Calculated properties

PBEsol predicts that BiInSb₂Te₆ [C2] (C2 ordered phase, 54% dissimilar pairs) has a V/N of 31.1 Å3/atom.
r2SCAN predicts that Ga₂BiSb [P-4m2] (P-4m2 ordered phase, 33% dissimilar pairs) has a V/N of 30.4 Å3/atom.
MACE-MPA-0 (machine-learned potential) gives TaWSi₄ [P4/nmm] a V/N of 14.0 Å3/atom.
In the lab, TaCo3 (Pm-3m) shows a volume of 12.36 Å³/atom (diffraction). PET-OMat-S (machine-learned potential) gives TaCo3 [I4/mmm] a V/N of 12.2 Å3/atom.
PBEsol predicts that AgIn2LaBi2 [P-3m1] has a V/N of 26.7 Å3/atom.
r2SCAN predicts that Ga₅Al₂As₅Sb₂ [R3m] has a V/N of 24.6 Å3/atom.
As measured, Ca2In (Pnma) has a volume of 32.53 Å³/atom (diffraction). PBEsol gives Ca₂In [P-62m] a V/N of 31.8 Å3/atom.
Measurements on C5H5BrNO4Re (P-1) at ambient pressure find a volume of 12.58 Å³/atom (293 K, diffraction). HSE06+D3(BJ) gives C₅H₅BrNO₄Re [P-1] (at a pressure of 1 GPa) a V/N of 11.6 Å3/atom.
MACE-MPA-0 (machine-learned potential) predicts that In₄NSb₃ [R3m] (at a pressure of 3 GPa) has a V/N of 28.8 Å3/atom.
PBEsol gives Pt₇Ni₃ [C2/m] (FM ordering) a V/N of 13.8 Å3/atom.
PBEsol predicts that Cs₂H₂Te [C2/c] (-1% (010) biaxial strain) has a V/N of 33.4 Å3/atom.
r2SCAN gives FrRb₂TaTe₄ [P-42m] (P222 ordered phase, 67% dissimilar pairs) a V/N of 46.6 Å3/atom.
PBEsol predicts that Sn9Si7 [P3m1] has a V/N of 27.7 Å3/atom.
HSE06 predicts that La3Pt2AuIn3 [P-62m] has a V/N of 24.4 Å3/atom.
rev-vdW-DF2 gives HfSnS2Te2 [Imma] a V/N of 28.1 Å3/atom.
PBEsol gives Sn₃As₄ [P-43m] (at a pressure of 2 GPa) a V/N of 25.9 Å3/atom.
rigid-ion Morse (force field) predicts that Ba₃ZrTi₂O₉ [Amm2] (-0.5% (001) biaxial strain) (remark: doubtful) has a V/N of 13.4 Å3/atom.
OFR2 gives Ba₂CaSe₃ [P-3m1] a V/N of 31.7 Å3/atom.
PBEsol gives Zn₂Ti₂SnO₈ [C2/m] a V/N of 11.5 Å3/atom.
PBEsol gives Ag₆AsPS₆ [R3] (at a pressure of 0.5 GPa) a V/N of 20.0 Å3/atom.
LDA gives TiMn₂Fe₅ [I4/mmm] (at a pressure of 10 GPa) (remark: doubtful) a V/N of 10.1 Å3/atom.
r2SCAN gives Ti2Rh2ZnGa [C2/m] a V/N of 15.0 Å3/atom.
LDA gives Pb4Cd2Se5Te [P-3m1] a V/N of 26.0 Å3/atom.
HISS predicts that A15 Cr₃Rh [Pm-3n] (-0.5% (001) biaxial strain) has a V/N of 11.8 Å3/atom.